crystal, symmetry, case, functional, volume [Å^3/atom], measured
Sc₃Pd₂Zn, "P4/mmm, #123", -, DFT-r2SCAN, 18.0, -
Cs₂TaOBr₃Cl₂, "Fmm2, #42", -, MACE-MPA-0 (machine-learned potential), 35.7, -
CaCo₂SiP, "I4mm, #107", -, HISS, 13.7, -
SrHg₂Sn₂, "I4/mmm, #139", -, PET-OMAD-S (machine-learned potential), 27.6, -
In₃PSb₂, "P3m1, #156", -, HISS+SOC, 31.0, -
MgLaNi4, F-43m, -, r²SCAN+rVV10, 14.6, -
CdHg₃SSe₂Te, "Cm, #8", -, Stillinger-Weber (force field), 28.6, -
Pt₂CuZn, "Pmmm, #47", -, DFT-PBEsol, 13.6, -
beta-cristobalite-type germanium(IV) oxide, "I4̄2d, #122", +1% isotropic strain within the (001) plane, PET-OMat-S (machine-learned potential), 16.9, unstrained GeO2 (P42/mnm): volume 9.22 Å³/atom (diffraction)
MgZn₂S₃, "Imm2, #44", -, DFT-r2SCAN, 20.6, -
BaZnGa₂Al, "I4̄m2, #119", +2% [001] uniaxial strain, r²SCAN+SOC, 22.3, -
V₂CSn MAX phase, -, -, DFT-HSE06, 13.3, -
V₂TaWGe₈, "P1̄, #2", -, r²SCAN+SOC, 15.0, -
NiCN₂ (nickel cyanamide), "R3̄m, #166", -4.5% isotropic strain within the (0001) plane, GAM, 9.7, "unstrained NiCN2 (P63/mmc): volume 9.98 Å³/atom (293 K, diffraction)"
Ba₂CuAgCd₂S₅, "Cm, #8", +2.25% isotropic strain within the (001) plane, r²SCAN+D3(BJ)-ATM, 23.9, -
Cs₂MgCdP₂, "P4̄m2, #115", -, DFT-PBEsol, 28.3, -
CsNaHgSe₂, "I4̄m2, #119", -, DFT-HSE06, 31.3, -
Hf₂TaNbGe₂, "Immm, #71", -, DFT-r2SCAN, 18.2, -
CaCuRuGe₂, "I4̄m2, #119", -, DFT-PBEsol, 17.2, -
MgCN₂ (magnesium carbodiimide), "R3̄m, #166", under 12 GPa pressure, MACE-MPA-0 (machine-learned potential), 10.4, -
SbAsTe₃, "C2/m, #12", -, rVV10, 32.7, -
RuNiPt₂, "Fm3̄m, #225", -, DFT-PBEsol, 13.9, -
ZrSi₂ (zirconium disilicide), "Cmcm, #63", -, WC, 16.5, volume 16.79 Å³/atom (diffraction)
BeCu₂, "I4/mmm, #139", -, LAK, 10.6, -